| crystal | symmetry | functional | volume per atom [Å3/atom] | experiment |
|---|---|---|---|---|
| U₄SbPN₄ | Cmmm | SOGGA | 16.4 | - |
| Zr₆CO₂ | P3̄1m | PBEsol | 15.8 | - |
| SnPbBiLaO₆ | R3 | vdW-DF | 17.4 | - |
| Sn₂Ga₂Au₅ | P1̄ | r2SCAN | 20.1 | - |
| PtNi₃La₂Si₃Ge | P4̄m2 | HISS | 16.5 | - |
| NiTaTi₂ | P4/mmm | r2SCAN | 15.5 | - |
| BiHfCa₂O₆ | C2/m | PBEsol | 13.7 | - |
| Sb₄SeTe₅ | P2/m | rev-vdW-DF2 | 31.8 | - |
| Sn₂Ni₃Sb₂ | Cm | PBEsol | 17.8 | - |
| Mo₄Ni₃CrB₄ | Aem2 | PET-OMat-S (machine-learned potential) | 10.7 | - |
| LaCsTe₂ | R3̄m | r2SCAN+D3(BJ)-ATM | 43.2 | - |
| Ga₂Y₂Se | C2/m | PET-MAD-S 1.6 (machine-learned potential) | 22.4 | - |
| Ga₂IrFe₂RuTi₂ | P4̄m2 | MACE-MPA-0 (machine-learned potential) | 13.5 | - |
| Tl₄Pd₈Pt₃Ni | I4/mmm | MACE-MPA-0 (machine-learned potential) | 17.1 | - |
| MnCo2Al | Fm-3m | r2SCAN | 11.3 | - |
| In₄Cu₄TeSe₃S₄ | P1 | HSE06 | 23.8 | - |
| V₂TiGe₂ | P4/mbm | PET-OMat-S (machine-learned potential) | 14.8 | - |
| HgAuLi₃Hf | P3m1 | HSE06 | 18.6 | - |
| TaNa₃Te₄ | R3m | r2SCAN+D3(BJ)-ATM | 31.5 | - |
| WCaO₄ | I4₁/amd | r2SCAN+rVV10 | 14.8 | WCaO4 (I41/a): volume = 13.03 Å³/atom (diffraction) |
| Ni₂La₂GeAs | Amm2 | SevenNet-0 (machine-learned potential) | 21.1 | - |
| Ga₄ZnMn₅ | P4/mmm | PET-OMat-S (machine-learned potential) | 13.5 | - |
| Pb₅STe₂Se₂ | Imm2 | HSE06 | 31.0 | - |
| SnCdCu₂Se₂Te₂ | Fmm2 | PET-OMat-S (machine-learned potential) | 28.1 | - |